{"compound": "Rh2CoRu5Ni4", "space_group": "Cm", "method": "DFT (r2SCAN)", "net magnetization [μB per atom]": 0.55}
{"compound": "Hf4S3Se3Te2", "space_group": "Cm", "system": "P substituting for Se (site 2 of 3), 1 in 6", "method": "rVV10", "electronic density of states near the Fermi level (within about 0.4 eV) [states/eV per atom]": 0.200}
{"compound": "HfNbTi3C5", "space_group": "I4mm", "system": "(110) surface, 4.4 Å film", "method": "HSE12s", "remark": "doubtful: it includes the strain energy of another functional's geometry", "E_surf [J/m^2]": 1.93}
{"compound": "NbSi7N8O4", "space_group": "P1", "system": "middle pair", "method": "HISS", "computed occupied-unoccupied gap [eV]": 2.964, "net magnetic moment of the simulation cell (spin only) [μ_B]": 2, "maximum local spin moment [μ_B]": 0.503}
{"compound": "Pb3SeTe2", "space_group": "C2/c", "system": "(010) surface, 13.4 Å film", "method": "HISS", "EA [eV]": 3.67}
{"compound": "Au13Ag3", "space_group": "Amm2", "system": "neutral silver vacancy defect (Vac_Ag) (next to 2 Ag and 10 Au), 32-atom cell", "method": "MS0", "electronic density of states near the Fermi level (within about 0.4 eV) [states/eV per atom]": 0.277}
{"compound": "Pt2NiZn", "space_group": "I4/mmm", "system": "(100) surface, 9.7 Å film", "method": "TM", "work function Φ [eV]": 5.06}
{"compound": "AuBi", "system": "(001) slab, about 12 Å thick, with Ag for the outermost Au", "method": "DFT (PBEsol)", "work function Φ [eV]": 4.41}
{"compound": "Bi3TeS3", "space_group": "Cm", "method": "r2SCAN+D3(BJ)", "remark": "doubtful", "ΔE_mix vs. R-3m Bi3Te4 and R-3m Bi3S4 [meV atom⁻¹]": -5.782}
{"compound": "Al6P2AsSb3", "space_group": "P3m1", "system": "neutral phosphorus vacancy defect (Vac_P) (site 2 of 2), 48-atom cell", "method": "DFT (PBEsol)", "mean radial displacement of the defect's first coordination shell (positive outward) [Å]": -0.351, "max. displacement of host atoms [Å]": 1.202}
{"compound": "Nb2W2Mo", "space_group": "Fmm2", "method": "PET-OMAD-S (machine-learned potential)", "lowest zone-centre optic mode frequency (negative when imaginary) [1/cm]": 74.48}
{"compound": "CaBi2S4", "system": "neutral Bi vacancy in a sheet, 28-atom cell", "method": "DFT-LDA", "remark": "doubtful", "EA [eV]": 5.35}
{"compound": "MnN4H8Cl2", "space_group": "C2/m", "system": "neutral manganese-on-chlorine antisite (Mn_Cl), 30-atom cell", "method": "DD-r2SCANH", "remark": "doubtful", "computed widest band gap in the vicinity of the Fermi level [eV]": 1.899}
{"compound": "CdZnSn2Sb4", "space_group": "Ama2", "method": "DFT (PBEsol)", "formation energy [eV atom⁻¹]": 0.02}
{"compound": "Y2CN2O2", "space_group": "P63/mmc", "system": "neutral C vacancy, 42-atom cell", "method": "DFT (PBEsol)", "net magnetic moment of the simulation cell (spin only) [μ_B]": 2, "maximum local spin moment [μ_B]": 0.365}
{"compound": "Li2TiTeO6", "space_group": "R3", "system": "zirconium-on-titanium substitution (Zr_Ti), 1 in 4", "method": "DFT (PBEsol)", "computed widest band gap in the vicinity of the Fermi level [eV]": 2.411, "computed occupied-unoccupied gap [eV]": 2.411, "experimental value": "undoped Li2TiTeO6 (Pnn2): band gap 3.67 eV"}
{"compound": "NbAsO5", "space_group": "P4/n", "system": "(100) surface, 6.6 Å film", "method": "PET-OMat-S (machine-learned potential)", "E_surf [J/m^2]": 0.77}
{"compound": "Sr2CuO2Cl", "space_group": "R-3m", "method": "hybrid DFT (HSE06)", "computed widest band gap in the vicinity of the Fermi level [eV]": 4.235, "computed occupied-unoccupied gap [eV]": 4.235}
{"compound": "MnFeGe", "space_group": "Pmmn", "method": "BEEF-vdW", "electronic density of states near the Fermi level (within about 0.4 eV) [states/eV per atom]": 0.590, "degree of spin polarisation around E_F [%]": -41.38, "maximum local spin moment [μ_B]": 2.961}
{"compound": "monazite-type LaAsO4", "space_group": "P21/c", "system": "Ge substituting for As, 1 in 4", "method": "r2SCAN+D3(BJ)", "net magnetic moment of the simulation cell (spin only) [μ_B]": 1, "maximum local spin moment [μ_B]": 0.687}
{"compound": "Hf2PdNi9", "space_group": "P4/mmm", "system": "neutral nickel vacancy defect (Vac_Ni) (site 3 of 4), 48-atom cell", "method": "DFT (r2SCAN)", "electronic density of states near the Fermi level (within about 0.4 eV) [states/eV per atom]": 0.775, "degree of spin polarisation around E_F [%]": -47.15, "net magnetic moment of the simulation cell (spin only) [μ_B]": 8.927, "maximum local spin moment [μ_B]": 0.791}
{"compound": "MgCuP", "space_group": "F-43m", "system": "(110) surface, 4.1 Å film", "method": "DFT (r2SCAN)", "E_surf [J/m^2]": 0.77}
{"compound": "BaLaAu2Zn2", "space_group": "P-3m1", "system": "gallium-on-zinc substitution (Ga_Zn), 25% Ga", "method": "DFT (r2SCAN)", "unit-cell parameter a [Å]": 4.636, "c-axis length [Å]": 8.306, "average distance from the dopant site to its 3 nearest neighbors [Å]": 2.677, "volume change per atom [%]": 0.439}
{"compound": "Co4InO8", "space_group": "F-43m", "system": "(001) surface, 12.2 Å film", "method": "BEEF-vdW", "remark": "doubtful", "work function Φ [eV]": 5.87}